Simulation summary

Task: estimate the r²SCAN result for the (10-10) surface of W2Ta (P-3m1) (15.8 Å film).
Answer: density of states within about 0.2 eV of the Fermi level 0.669 states/eV per atom

Q: What does rev-vdW-DF2 give for a sheet of TiSeTe (P3m1) (3 layers)?
A: The density of states within about 0.2 eV of the Fermi level is 0.385 states/eV per atom.

Task: estimate the optB88-vdW result for the (1 1 1) surface of Pt$_3$Hg (Pm-3m, #221) (11.5-Å-thick slab).
Answer: density of states within about 0.2 eV of the Fermi level 1.013 states/eV per atom

Task: estimate the optB88-vdW result for the (0 1 0) surface of Ti$_3$MoN$_2$ (Imm2, #44) (6.2-Å-thick slab).
Answer: density of states within about 0.2 eV of the Fermi level 0.909 states/eV per atom

Task: estimate the PBE result for the (0 1 0) surface of Pt$_2$SeTe$_3$ (Cm, #8) (4.0-Å-thick slab).
Answer: density of states within about 0.2 eV of the Fermi level 0.671 states/eV per atom

Task: estimate the PBE result for the (0 1 0) surface of Ni$_2$GeSi (Pmn2$_1$, #31) (16.0-Å-thick slab).
Answer: density of states within about 0.2 eV of the Fermi level 0.462 states/eV per atom

Q: What does PBE give for the (11-20) surface of HfMoN2 (P-6m2) (5.5 Å film)?
A: The density of states within about 0.2 eV of the Fermi level is 0.255 states/eV per atom.

Task: estimate the LDA result for a film with its surfaces parallel to the (100) planes of PtZnAl$_4$ (about 9 Å thick, with gallium in place of the outermost aluminum).
Answer: density of states within about 0.2 eV of the Fermi level 0.368 states/eV per atom

Task: estimate the PBEsol result for the (1 0 0) surface of RuC$_2$ (Pmmn, #59) (3.8-Å-thick slab).
Answer: density of states within about 0.2 eV of the Fermi level 0.868 states/eV per atom

Q: What does PBEsol give for a film with its surfaces parallel to the (001) planes of W$_2$Mo (about 14 Å thick, with tantalum in place of the outermost tungsten)?
A: The density of states within about 0.2 eV of the Fermi level is 0.925 states/eV per atom.

Q: What does PBE+D3(BJ) give for a sheet of TiSSe (P3m1) (5 layers)?
A: The density of states within about 0.2 eV of the Fermi level is 0.250 states/eV per atom.

When VCo2Al (Fm-3m) is measured, the ordered moment is 0.92 μB (for Co).
Task: estimate the WC result for L21 VCo$_2$Al.
Answer: density of states within about 0.2 eV of the Fermi level 0.520 states/eV per atom, mean Fermi velocity 2.393 10⁵ m/s, spin polarisation near the Fermi level 84.91 % and largest spin moment on one atom 0.857 μB

Task: estimate the LDA result for the (100) surface of NiFe (C2/m) (8.2 Å film).
Answer: density of states within about 0.2 eV of the Fermi level 1.099 states/eV per atom, spin polarisation near the Fermi level -70.07 % and largest spin moment on one atom 2.971 μB

Task: estimate the PBE result for a film with its surfaces parallel to the (0001) planes of cobalt (Co) (about 14 Å thick, with nickel in place of the outermost cobalt).
Answer: density of states within about 0.2 eV of the Fermi level 1.101 states/eV per atom, spin polarisation near the Fermi level -71.28 % and largest spin moment on one atom 1.667 μB

Q: What does PBEsol give for the (1 0 0) surface of MnRuP$_2$ (Pmn2$_1$, #31) (8.9-Å-thick slab) (remark: doubtful)?
A: The density of states within about 0.2 eV of the Fermi level is 0.943 states/eV per atom.

Q: What does LDA (VWN)+SOC give for the (1 1 0) surface of bct indium (13.5-Å-thick slab)?
A: The density of states within about 0.2 eV of the Fermi level is 0.515 states/eV per atom.

Task: estimate the PW91 result for the (0 0 1) surface of orthorhombic Ti$_3$Sn (9.4-Å-thick slab).
Answer: density of states within about 0.2 eV of the Fermi level 1.368 states/eV per atom

Task: estimate the PBEsol result for the (11-20) surface of PtCuAl$_4$ (R-3m, #166) (6.2-Å-thick slab) (remark: doubtful).
Answer: density of states within about 0.2 eV of the Fermi level 0.421 states/eV per atom

Q: What does PBEsol give for ZrTiN2 (R-3m)?
A: The density of states within about 0.2 eV of the Fermi level is 0.385 states/eV per atom and the mean Fermi velocity is 6.912 10⁵ m/s.

Q: What does PBEsol give for the (1 0 0) surface of CoAuGeSi (Pmn2$_1$, #31) (3.6-Å-thick slab)?
A: The density of states within about 0.2 eV of the Fermi level is 0.724 states/eV per atom.

Task: estimate the PBE result for Fe$_2$AsI (P-6m2, #187).
Answer: density of states within about 0.2 eV of the Fermi level 1.030 states/eV per atom, mean Fermi velocity 2.270 10⁵ m/s, spin polarisation near the Fermi level -49.76 % and largest spin moment on one atom 2.000 μB

Q: What does PBEsol give for B11 TiAg (P4/nmm, #129) (remark: doubtful)?
A: The density of states within about 0.2 eV of the Fermi level is 0.496 states/eV per atom and the mean Fermi velocity is 3.607 10⁵ m/s.

Q: What does r²SCAN+D3(BJ) give for the (0 0 1) surface of LiAlSi (P4/nmm, #129) (19.9-Å-thick slab)?
A: The density of states within about 0.2 eV of the Fermi level is 0.107 states/eV per atom.

Q: What does r²SCAN give for the (11-20) surface of WC-type niobium mononitride (7.3-Å-thick slab)?
A: The density of states within about 0.2 eV of the Fermi level is 0.528 states/eV per atom.